Computed values

CsF$_2$ (I4/mmm, No. 139), +1.8% shear strain between [110] and [001] by r2SCAN → average nearest-neighbor distance 2.234 Å, minimum first-shell coordination distance d$_{min}$ of Cs 2.632 Å, distance from cesium to the furthest atom in its first coordination sphere 2.632 Å
ferroelectric LiNbO3 (R3c) by BLYP → calculated band-gap energy 3.53 eV [measured: band gap = 4.0 eV (trigonal)]
LiSnP (P63mc) by r2SCAN → density of states N(E) averaged over approximately E$_F$ ± 0.2 eV 0.269 states/eV per atom
CdRb$_2$GeSe$_4$ (I$\bar{4}$2m, No. 121) by optB88-vdW → calculated smallest valence-to-conduction band gap at the same k-point 1.743 eV
InAu$_9$Sb$_2$ (P$\bar{3}$m1, No. 164) by r²SCAN+rVV10 → atomic volume 18.8 Å3/atom
Zn$_3$HgCd$_2$Te$_6$ (P3m1, No. 156) by r2SCAN → lowest zone-center optical phonon frequency (negative if imaginary) 18.33 1/cm, direction-averaged lattice contribution to the thermal conductivity at 300 K 2.184 W/m-K, κ$_{lat}$ ⊥ c at 300 K 2.593 W/m-K, directionally averaged lattice thermal conductivity at 300 K without isotope scattering 2.216 W/m-K
CsRb2I3 (P-3m1) by N12 → bulk modulus 9 GPa
GaSc$_2$YN$_4$ (Pmm2, No. 25) by PBEsol → calculated smallest valence-to-conduction band gap at the same k-point 2.526 eV
In2SbP (Cm) by PBEsol → calculated band-gap energy 0.00 eV
Cd$_3$HgS$_2$Te$_2$ (P3m1, No. 156) by optB88-vdW → E$_f$ -0.45 eV/atom
CoSrO$_6$Br (P312, No. 149) by PET-OMat-S (machine-learned potential) → elastic constant C$_{44}$ 39.40 GPa, Poisson's ratio (Voigt–Reuss–Hill average) 0.291, longitudinal wave velocity of the polycrystalline aggregate 6.106 km s⁻¹, transverse wave speed c$_T$ in a polycrystalline solid 3.316 km s⁻¹, θ$_D$^el 470.1 K
ZrNb3C3 (R3m) by HSE12s → density of states N(E) averaged over approximately E$_F$ ± 0.2 eV 0.475 states/eV per atom
RbLiBr2 (Immm), at 4.5 GPa by r2SCAN → low-frequency dielectric constant 4.9
Pb4GeS4Se (R3m), on the lattice of Pb4SnS4Se by LDA → calculated band-gap energy 0.24 eV
double perovskite Ba$_2$NaO$_6$I by LDA → calculated band-gap energy 2.45 eV
AlCu$_2$Mn Heusler alloy (Fm$\bar{3}$m, No. 225) by HISS → lowest zone-center optical phonon frequency (negative if imaginary) 128.5 1/cm
ordered Si$_{0.5}$Ge$_{0.5}$ (P$\bar{6}$m2, No. 187) by WC → total energy per atom referenced to the zinc-blende (B3) structure 7.78 meV atom⁻¹
CuCa$_2$O$_2$F$_2$ (I4/mmm, No. 139) by vdW-DF2 (remark: without LO-TO splitting) → highest Γ-point phonon frequency 630 1/cm
3R-NbSe2 (R3m), +1% biaxial strain in the (0001) plane by HSE06+D3(BJ) → calculated band-gap energy 0.00 eV [measured: unstrained NbSe2 (P63/mmc): band gap = 0 eV (a metal, no gap)]
2H-SiC, +2.4% biaxial strain in the (11-20) plane, other dimensions held by r2SCAN → lowest zone-center optical phonon frequency (negative if imaginary) 268.9 1/cm, average high-frequency dielectric constant 6.739, polarization-averaged long-wavelength refractive index 2.596 [measured: unstrained SiC (2H, P63mc): refractive index = 2.6686 (at 500 nm); unstrained SiC (P63mc): electronic permittivity = 6.51 (in the basal plane, long-wavelength limit of Cauchy fit to measured indices)]
CoNiHg2 (P4/mmm) by PBEsol (remark: not the ground state; doubtful: it relaxed to a cell whose proportions differ from the given one's by over 8%) → density of states N(E) averaged over approximately E$_F$ ± 0.2 eV 1.301 states/eV per atom, average electron speed at the Fermi level 2.377 10⁵ m/s, spin polarisation near the Fermi level -54.82 %, VRH shear modulus G 36.11 GPa, Young's modulus (Voigt–Reuss–Hill average) 99.92 GPa, elastic constant C$_{11}$ 157.2 GPa
Ru$_2$LaGeP (I4mm, No. 107), +1% biaxial strain in the (001) plane by r²SCAN+D3(BJ)-ATM → calculated band-gap energy 0.00 eV
L12 Pt$_3$Ni by LDA → atomic volume 13.8 Å3/atom
ordered Ge$_{0.2}$Si$_{0.8}$ (I$\bar{4}$m2, No. 119), at 1.5 GPa by HSE06 → lowest zone-center optical phonon frequency (negative if imaginary) 88.75 1/cm
ordered Mg$_{0.75}$Zn$_{0.25}$O (Pmm2, No. 25) by r²SCAN+D3(BJ) → calculated band-gap energy 2.45 eV
SnCdPAs (I2$_1$2$_1$2$_1$, No. 24) by PET-OMAD-S (machine-learned potential) → E$_f$ -0.08 eV/atom
In2AlGaS2Se2 (Pm) by PBEsol+D3(BJ) → hole effective mass (harmonic mean over directions) 0.376 m_e
VTiC (Cmmm, No. 65) by r2SCAN → E$_f$ -0.69 eV/atom
MgBa$_2$B$_2$O$_6$ (R$\bar{3}$m, No. 166) by DD-RSH-CAM → calculated band-gap energy 8.37 eV
TaAs (I4$_1$md, No. 109), +1.5% uniaxial strain along [001] by PBEsol → strain energy 2.000 meV atom⁻¹, uniaxial stress (+ tensile, − compressive) 2.401 GPa
Rh2Co3Ni (C2/m) by HSE06 → net magnetic moment μ 1.54 μB/atom
SrCl$_4$ (P$\bar{1}$, No. 2) by HSE06+BSE → lowest direct exciton binding energy 2.366 eV, lowest bright exciton energy 3.358 eV